Hg₂Zn₃Se₅ (#44), (100) facet, 4.1-Å-thick slab | DFT (r2SCAN) | calculated direct gap Eg,dir: 2.088 eV
Pb₄SnSSe₄ (#12), (110) facet, 8.1-Å-thick slab | DFT-LDA | calculated direct gap Eg,dir: 0.917 eV
SrZrO₃ (#15), (110) facet, 11.1-Å-thick slab | hybrid DFT (HSE06) | calculated direct gap Eg,dir: 3.588 eV
Sr2VN3 (C2/c) | DFT (r2SCAN) | calculated direct gap Eg,dir: 1.900 eV
TiS₃ (#63), sheet, 3L | HSE06+D3 | calculated direct gap Eg,dir: 1.024 eV | hole effective mass mh* harmonically averaged over directions: 0.441 mₑ; vs lab value: bulk TiS3 (P21/m): optical gap 1.0 eV (rounded literature value)
Ga₂Al₃PAs₄ (#160), (11-20) facet, 6.0-Å-thick slab | DFT (r2SCAN) | calculated direct gap Eg,dir: 0.744 eV
LiLuTe₂ (#166) | vdW-DF2 | calculated direct gap Eg,dir: 2.190 eV
tetragonal KBH₄, (100) facet, 7.0-Å-thick slab | HISS | calculated direct gap Eg,dir: 6.830 eV
Na₄HgP₂ (#166), (11-20) facet, 12.4-Å-thick slab | DFT (PBEsol) | calculated direct gap Eg,dir: 0.630 eV
InAl₄Sb₅ (#119), (100) facet, 8.8-Å-thick slab | HISS+SOC | calculated direct gap Eg,dir: 1.783 eV
ZnSe (#59), (010) facet, 12.3-Å-thick slab | DFT-LDA | calculated direct gap Eg,dir: 1.486 eV; vs lab value: bulk ZnSe (F-43m): band gap 2.71 eV (direct)
HfSnPtS₆ (#149) | HISS | calculated direct gap Eg,dir: 2.746 eV | hole effective mass mh* harmonically averaged over directions: 1.097 mₑ
LuNbO4 (C2/m) | hybrid DFT (HSE06) | calculated direct gap Eg,dir: 5.448 eV
RbPS₃ (#71) | DFT (PBEsol) | calculated direct gap Eg,dir: 1.628 eV
In₂Ga₂BAs₅ (#160), (11-20) facet, 8.0-Å-thick slab | DFT (PBEsol) | calculated direct gap Eg,dir: 1.024 eV
Hf₃Zr₂S₂Se₈ (#8) | HSE06+D3(BJ) | calculated direct gap Eg,dir: 1.361 eV | hole effective mass mh* harmonically averaged over directions: 0.339 mₑ